Simulation summary

Compound, Symmetry, Theory, Result, experimental value
cadmium tin arsenide, "Pbam, no. 55", r2SCAN+rVV10, volume 29 Å³/atom, -
BiMnO(PO4), "P21/c, no. 14", r2SCAN+U, volume 13 Å³/atom, volume = 13.35 Å³/atom (diffraction)
Ti4V2Ga2Ge4C3, "C2/c, no. 15", PBEsol, density 6.16 g/cm³; energy above competing phases 22 meV/atom; states at Fermi level 0.30 per eV per atom, -
magnesium selenide, "I4/m, no. 87", r2SCAN+rVV10, bulk modulus 59 GPa, "MgSe (Fm-3m): bulk modulus = 62.8 GPa (powder, energy-dispersive X-ray diffraction under pressure)"